DFT results

Q: What does r2SCAN give for cubic perovskite YRh3B ((110) plane strained biaxially by +4.5%)?
A: The theoretical band gap is 0.00 eV.
Experimentally, unstrained YRh3B (Pm-3m) has a band gap of 0 eV (a metal, no gap).

Task: estimate the PBE0@PBE result for Cs2Pb2ClBr5 [Fmm2] (biaxially strained by -2.4% in the (010) plane, cell otherwise fixed).
Answer: theoretical band gap 2.85 eV

Task: estimate the PBEsol+D3(BJ) result for InAlGa2S6 [Cm] (+1.5% uniaxial strain along [010]).
Answer: theoretical band gap 1.32 eV

Task: estimate the HSE06@PBE result for tetragonal strontium hafnate.
Answer: theoretical band gap 5.89 eV
When SrHfO3 (cubic perovskite, Pm-3m) is measured, the band gap is 6.1 eV.